| formula | space group | case | theory | volume [Å³ per atom] | experimental value |
|---|---|---|---|---|---|
| tetragonal AgInSe2 | - | - | r²SCAN0 | 27.8 | volume = 27.27 Å³/atom (diffraction) |
| Ba2BN2Br | R-3m | - | DFT (LDA) | 23.9 | - |
| Cd5SnS5Te | P3m1 | - | MACE-MPA-0 (machine-learned potential) | 22.7 | - |
| Sc2SeS | P63/mmc | - | DFT (LDA) | 17.7 | - |
| Ag5Sn | P-62m | - | PET-OMat-S (machine-learned potential) | 18.8 | - |
| AlB3P3As | Pm | - | DFT (PBEsol) | 14.2 | - |
| ordered Ge0.375Si0.625 | R3m | +0.8% [0001] uniaxial strain | DFT (r2SCAN) | 21.2 | - |
| MgZnCdSe2Te | Cm | - | WC | 28.2 | - |